Formula, Symmetry, Case, Method, Result, lab value
trigonal Te, P3121, +1.5% biaxial strain in the (0001) plane, LDA, volume 32.0 Å³/atom, unstrained Te (P3221): volume 33.77 Å³/atom (diffraction)
InGaNAs, Pm, +1% biaxial strain in the (001) plane, MACE-MPA-0 (machine-learned potential), "energy relative to the unstrained cell 1.480 meV/atom; mean in-plane stress, positive in tension 1.216 GPa", -
AlB₅As₆, #189, -, GFN1-xTB (tight binding), volume 17.4 Å³/atom, -
HgS, #152, at 4 GPa, SevenNet-0 (machine-learned potential), volume 21.1 Å³/atom, HgS (P3221) at ambient pressure: volume 23.55 Å³/atom (diffraction)